Formula & Symmetry & Case & experimental value & Functional & Average volume per atom [Å^3/atom] \\
\hline
indium scandium nitride (InScN₂) & No. 115 & - & - & MS2 & 15 \\
beryllium zinc sulfide (BeZnS₂) & No. 156 & - & - & DFT (LDA) & 16 \\
C54 TiSi₂ & No. 70 & -2% biaxial strain in the (001) plane & unstrained TiSi2 (Fddd): volume 14.14 Å³/atom (diffraction) & DFT-PBEsol & 13 \\
fcc La & - & +1% biaxial strain in the (001) plane & unstrained La (Fm-3m): volume 37.03 Å³/atom (diffraction) & CHGNet 0.3.0 (machine-learned potential) & 37 \\